Task: estimate the HSE06 result for Pb4SiGe3 (R3m).
Answer: average volume per atom 30.2 Å³/atom

Task: estimate the r²SCAN+D4 result for tetragonal MgK2ZnH2F4 (I4/mmm).
Answer: average volume per atom 12.9 Å³/atom

Task: estimate the PET-OMAD-S (machine-learned potential) result for SnSi2 (I-4m2).
Answer: average volume per atom 24.4 Å³/atom

Task: estimate the r²SCAN+rVV10 result for hexagonal ordered Hf0.5Ti0.5Ni3 (P-6m2).
Answer: average volume per atom 11.9 Å³/atom

Q: What does r2SCAN give for trigonal chromium molybdenum vanadium nitride Cr2MoVN4 (P3m1)?
A: The average volume per atom is 8.7 Å³/atom.

Q: What does r2SCAN give for HfPdNi2Ge2 (P4mm)?
A: The average volume per atom is 14.6 Å³/atom.

Q: What does HSE06 give for rhombohedral Au-Cu-Sn compound Au3Cu2Sn (R32)?
A: The average volume per atom is 18.5 Å³/atom.

In experiments on BiNbO4 (P-1), the volume is 13.55 Å³/atom (diffraction).
Task: estimate the r2SCAN result for triclinic bismuth niobate.
Answer: average volume per atom 13.7 Å³/atom